[r²SCAN] Sc2HfZrRh12 [I4/mmm]: cell volume per atom = 15 A^3/atom
[PBEsol] MgVF6 [R-3, #148], F_{i}^{0} center, 32-atom supercell, referenced to the pure elements: E_form = -1.0 eV
[r²SCAN] rhodochrosite (MnCO3) [R-3c, #167], v_{Mn}^{0} center, 40 atoms/cell: M_tot per cell = 3 μB, maximum spin magnetic moment on a single atom = 4.574 μB
[SCAN+rVV10] In5GaP6 [C2, #5], v_{P}^{0} center (site 1 of 3), 36 atoms/cell (remark: doubtful: the moment doesn't fit the electron count, so bands are partly filled on this k-mesh): M_tot per cell = 0.500 μB, maximum spin magnetic moment on a single atom = 0.042 μB
[HSE06] CaMgSbI, Ag_{Ca} center in a sheet, sublattice concentration 1/8 (remark: doubtful): M_tot per cell = 0.000 μB, maximum spin magnetic moment on a single atom = 0.000 μB
[optB86b-vdW] Ag3AsSe4 [Pmn21, #31] (remark: doubtful: it includes the strain energy of another functional's geometry): ΔH_f = 0.0 eV/atom
[PET-MAD-S 1.6 (machine-learned potential)] Zn4S3Se [P63mc], P substituting for Se, 1 in 6: energy of substitution = 1.8 eV
[rev-vdW-DF2] Ag2SnSeTe2 [Cm]: calculated energy gap between occupied and unoccupied states = 0.067 eV
[r²SCAN] BaAu2InSn (110) [P4/nmm, #129], 9.8 Å thick film: surface energy = 0.6 J/m2
[PBEsol] Cu9CoSb2 [P-3m1, #164]: ΔH_f = 0.1 eV/atom
[HSE06] FeCo2Ga (110) [Fm-3m, #225], 8.0 Å thick film: calculated bandgap energy = 0.0 eV [observed: bulk FeCo2Ga (Fm-3m): band gap 0 eV (metallic, no gap)]
[HSE06] Ga2NP [R3m, #160]: calculated energy gap between occupied and unoccupied states = 0.000 eV
[HSE06] BaRh2Sb (11-20) [R-3m, #166], 9.0 Å thick film (remark: doubtful): calculated bandgap energy = 0.4 eV
[HSE06] CdHg3STe3 [Pmm2, #25]: calculated bandgap energy = 0.2 eV
[HISS] L12 FePd3 [Pm-3m, #221], Ni_{Fe} center, 12.5% Ni doping (remark: doubtful: the cells may be in different spin or electronic states, so their differences needn't come from the stated change): density of states within about 0.4 eV of the Fermi energy = 0.293 states/eV per atom, electron spin polarization in an energy window around E_F = -17.31 %, M_tot per cell = 34.95 μB, maximum spin magnetic moment on a single atom = 3.889 μB
[sX-LDA] CdHgS2, (100) film, about 10 Å thick ({110} on the underlying cubic axes), with Te for the outermost S: calculated bandgap energy = 1.0 eV